Crystal; Space group; Case; Method; Remark; Result; measured
KZrPO5; #15; -; RS-DDH; -; computed E_g 6.88 eV; -
InGa2P2Sb; #44; -2.25% strain along [010], no Poisson relaxation; r²SCAN; without LO-TO splitting; highest Γ-point phonon frequency 346 1/cm; -
GaAl3SeTe5; Pm; -; r2SCAN+rVV10; -; mean bond length between the Al site and its 6 nearest neighbours 2.966 Å; -
Cs2K2Cd4AsP3; #8; P = 1 GPa; r²SCAN; -; cell volume per atom 29.7 Å3/atom; -
LuAuOS; #67; keeping the LaAuOS lattice; HSE06; -; computed E_g 1.15 eV; -
YLuAgO2; I4mm; -; HISS; -; computed E_g 0.00 eV; -
Nb3CuAu2Zn6; #65; [010] axis strained uniaxially by -3.6%; r²SCAN; without LO-TO splitting; highest Γ-point phonon frequency 242 1/cm; -
RaPbSeO6; #149; keeping the RaPbTeO6 lattice; LDA; doubtful; "mean electronic dielectric constant ε_∞ 4.369; polarization-averaged long-wavelength refractive index 2.090"; -
GeSi3O8; #12; -; rigid-ion Morse (force field); -; cell volume per atom 8.6 Å3/atom; -
L12 TiCo3; #221; -1.5% biaxial strain parallel to (001); r²SCAN; doubtful; "volumetric mass density 8.138 g cm⁻³; mean nearest-neighbor separation 2.498 Å; minimum first-shell coordination distance d_min of Ti 2.498 Å; longest Ti bond length in the first coordination shell 2.548 Å; out-of-plane strain normal to (001) 2.452 %"; -
LaMn2Si2; I4/mmm; -; r²SCAN; doubtful; "lattice parameter a 4.003 Å; c-axis length 10.88 Å; mean nearest-neighbor separation 2.557 Å"; a = 4.116, c = 10.615 Å (295 K, powder X-ray diffraction)
η-AuSn4; Ccce; -; optB88-vdW; -; DOS near E_F (about ±0.4 eV) 0.449 states/eV per atom; -